DFT results

[DFT-r2SCAN] Mn2SnO4 in Imma, No. 74: magnetic moment = 0.00 μB/atom [observed: Mn2SnO4 (spinel, Fd-3m): saturation moment per atom 0.05 μB]
[optB88-vdW] Zn3S2Se in P3m1, No. 156: me* = 0.14 m_0
[DFT-PBE] GaAlN2 in P3m1, No. 156: me* = 0.27 m_0
[PET-OMat-S (machine-learned potential)] NiAs-type CrTe in P63/mmc, +1% biaxial strain in the (0001) plane (remark: not the ground state): atomic volume = 23.6 Å³ per atom [observed: unstrained CrTe (P63/mmc): volume 21.31 Å³/atom (diffraction)]
[r2SCAN+D4] rocksalt TmN (remark: not the ground state): atomic volume = 13.7 Å³ per atom [observed: volume 13.90 Å³/atom (diffraction)]
[DFT (LDA)] GeSi7 in C2/m, No. 12, +1.5% equibiaxial strain in (010), other strain components zero: calculated band gap = 0.49 eV
[DFT-PBEsol] ZrTiO4 in P2/c, No. 13, (010) plane strained biaxially by -1% (remark: doubtful): directionally averaged hole effective mass (harmonic mean) = 1.564 m_0
[PBEsol+SOC] half-Heusler MgCuBi in F-43m, No. 216: atomic volume = 21.3 Å³ per atom
[PBE+D3] AlBNSb in P-6m2, No. 187 (remark: doubtful): DOS near EF (about ±0.2 eV) = 0.024 states/eV per atom
[DFT-r2SCAN] InGaZnO4 in R3m, No. 160, (0001) plane strained biaxially by -1.5%: calculated band gap = 1.77 eV [observed: unstrained InGaZnO4 (R-3m): band gap 3.5 eV (single crystal)]
[DFT (LDA)] BaC2 in P6/mmm (remark: doubtful): DOS near EF (about ±0.2 eV) = 0.227 states/eV per atom
[DFT-PBE] In3AlP2As2 in R3m, No. 160, ε = +1.5% along [1-100], all other strain components zero (remark: doubtful: the gap is so narrow that the bands may be inverted): directionally averaged hole effective mass (harmonic mean) = 0.063 m_0
[PBE+D3] CuIn4AuSn4 in C2, No. 5, (001) plane strained biaxially by -0.75%: calculated band gap = 0.00 eV
[DFT-PBE] Cu2GaAlO4 in P2/m: atomic volume = 10.8 Å³ per atom
[DFT-PBE] RbCaScN2 in P-4m2 (remark: without LO-TO splitting): highest-frequency Γ mode without LO–TO splitting = 528 1/cm
[PET-OMAD-S (machine-learned potential)] B2 TiRu, -2.4% equibiaxial strain in (001), other strain components zero: frequency of the lowest Γ-point optical mode (negative values denote imaginary frequencies) = 242.9 1/cm